DFT results

Sb3InTe6 in R-3m, R-3m ordered phase, 0% dissimilar pairs / N12 (remark: doubtful: it includes the strain energy of another functional's geometry) / formation enthalpy: -0.1 eV atom⁻¹
AgKRbAs in P21/m / SOGGA (remark: doubtful: it includes the strain energy of another functional's geometry) / formation enthalpy: -0.3 eV atom⁻¹
VW3Se6Te2 in P-6m2 / rev-vdW-DF2 / formation enthalpy: -0.5 eV atom⁻¹
Ru7V in P-6m2 / SevenNet-l3i5 (machine-learned potential) / second-order elastic constant C44: 64.92 GPa / ν_H: 0.382 / longitudinal acoustic velocity (polycrystalline average): 6.093 km/s / polycrystalline transverse sound velocity: 2.659 km/s / Debye temperature from elastic constants: 372.0 K
Sn2HgLu in P4/nmm / DFT-HSE06 / calculated energy band gap: 0.0 eV
C10H6Br2N2O4 in P-1, at 2 GPa / HSE06+D3 / calculated smallest direct gap: 2.360 eV
MnZrTe4 in P-3m1, fixed TiMnTe4 cell / MGGAC / calculated energy band gap: 0.0 eV
Ga5InP2As4 in Pm / DFT-r2SCAN / hole eff. mass (directional harmonic avg.): 0.156 m0
Mg6GeO8 in Fm-3m, biaxial ε_∥ = -1.6%, (001) plane / MACE-MPA-0 (machine-learned potential) / atomic volume: 10 A^3/atom
CoKC4O4 in I-4 / DD-PBE0 / calculated smallest direct gap: 6.869 eV
C18H4I4N4S4 in P-1, 2 GPa / r2SCAN+SOC (remark: doubtful) / electron effective mass m*: 1.31 m0
NbRhNi2 in P4/mmm / DFT-HSE06 / electronic DOS in a window of about ±0.2 eV centered on the Fermi energy: 0.201 states/eV per atom / average Fermi velocity: 4.215 10⁵ m/s / modulus of rigidity (Hill average): 122.6 GPa / polycrystalline Young's modulus (Hill): 315.5 GPa / second-order elastic constant C11: 381.5 GPa / second-order elastic constant C12: 207.2 GPa
Bi2Zn2KCs in P-3m1 / BLYP / modulus of rigidity (Hill average): 11.98 GPa / polycrystalline Young's modulus (Hill): 30.14 GPa / second-order elastic constant C11: 51.88 GPa / second-order elastic constant C12: 19.82 GPa / second-order elastic constant C13: 7.47 GPa / second-order elastic constant C33: 27.66 GPa
Th2NiSnN2As2 in P-4m2 / BEEF-vdW / reflectance at 589 nm: 43.47 % / 589 nm refractive index: 4.311 / absorption index k at 589 nm: 1.516 / 193 nm refractive index: 1.160 / absorption index k at 193 nm: 2.271
hexagonal FeGe in P6/mmm, uniaxial strain ∥ [0001]: -1.5% / MACE-MPA-0 (machine-learned potential) / total energy per atom referenced to zero strain: 2.510 meV/atom / uniaxial stress (tension positive): -3.822 GPa
PtCa2 in Fm-3m / DFT-HSE06 (remark: doubtful: it includes the strain energy of another functional's geometry) / formation enthalpy: -0.8 eV atom⁻¹
rhombohedral As2Te3, uniaxial strain ∥ [0001]: +2.4% / SCAN+rVV10 / atomic volume: 28 A^3/atom; vs expt.: unstrained As2Te3 (C2/m): volume 28.35 Å³/atom (300 K, diffraction)
AlGa3S4Cl4 in Cm / r2SCAN+D3(BJ) (remark: doubtful) / hole eff. mass (directional harmonic avg.): 1.818 m0
Heusler GaMnCo2 in Fm-3m / DFT-r2SCAN / compression modulus: 185 GPa
SrCo2SiGe in I4mm / DFT-PBEsol / atomic volume: 16 A^3/atom
PtRhScMg in F-43m / DFT-PBEsol / atomic volume: 16 A^3/atom
Al7Cu2Ni5 in Cmmm / DFT-PBEsol / electronic DOS in a window of about ±0.4 eV centered on the Fermi energy: 0.317 states/eV per atom
HRhS2 in Pmn21, biaxial ε_∥ = +0.8%, (010) plane / HSE06+D3 / atomic volume: 16 A^3/atom
C2H8BrNOGe in P-1, 4.5 GPa / PET-OMat-S+D3(BJ) (machine-learned potential) / atomic volume: 9 A^3/atom